(001) CCaO3-IIIb surface, 12.4 Å thin film
functional: LDA
ionization energy: 6.1 eV

CTi2 in Fd-3m, No. 227, Ba incorporated on the Ti sublattice (BaTi), Ba doping level: 12.5%
functional: r2SCAN+rVV10
density of states within about 0.4 eV of the Fermi level: 0.622 states/eV per atom

NaCl-type InP, Y incorporated on the In sublattice (YIn), 1 in every 16 substituted
functional: PET-OMAD-S (machine-learned potential)
substitution energy: -2.6 eV

VN in I41md, (110) surface, 7.5 Å film
functional: HSE06
remark: doubtful: it includes the strain energy of another functional's geometry
surface energy: 3.4 J/m²

(010) C5MoTa2Zr2 surface in Imm2, No. 44, 9.0 Å thin film
functional: r²SCAN
density of states within about 0.2 eV of the Fermi level: 0.310 states/eV per atom

AgGa2Al5 in C2/m, Pt substituting for Ag, 1 in 4
functional: r²SCAN
density of states within about 0.4 eV of the Fermi level: 0.325 states/eV per atom

(100) AuLa2Rh2 surface in P4/mbm, No. 127, 7.4 Å thin film
functional: r²SCAN
density of states within about 0.2 eV of the Fermi level: 0.631 states/eV per atom

NiCu2Al3 in P4/mmm
functional: r2SCAN+rVV10
density of states within about 0.4 eV of the Fermi level: 0.210 states/eV per atom

(110) IrTiV2 surface in Ama2, No. 40, 9.8 Å thin film
functional: PET-OMAD-S (machine-learned potential)
surface energy: 2.9 J/m²

MoNbO4 in I-4m2, No. 119
functional: PBEsol+DMFT
calculated band gap: 0.0 eV

O6SbTeTl in P312, No. 149, neutral missing O atom (VO), 27-site supercell
functional: r²SCAN
calculated widest gap near the Fermi level: 2.318 eV
calculated gap between filled and empty levels: 2.318 eV

CdGeO3 ilmenite
functional: PBEsol
volume: 11 Å³ per atom
experimental value: CdGeO3 (C2/c): volume 12.98 Å³/atom (diffraction)

(100) NbSbZr surface in Pnma, No. 62, 14.7 Å thin film
functional: r2SCAN+SOC
work function: 3.0 eV

(101) Fe2Ge2Th surface in I4/mmm, No. 139, 11.3 Å thin film
functional: HSE03
density of states within about 0.2 eV of the Fermi level: 0.350 states/eV per atom
spin polarisation near the Fermi level: 2.00 %
largest spin moment on one atom: 2.912 μB

pyrochlore iridate Ir2O7Y2
functional: PBEsol
lattice constant a: 10.11 Å
density: 8.669 g/cm³
mean distance to the nearest neighbour: 2.046 Å
mean distance from Y to its 8 nearest neighbours: 2.370 Å
experimental value: a = 10.17 Å (295 K, powder X-ray diffraction)

(101) Cd2GeSe4 surface in I-42m, No. 121, 5.2 Å thin film
functional: HSE06
ionization energy: 6.5 eV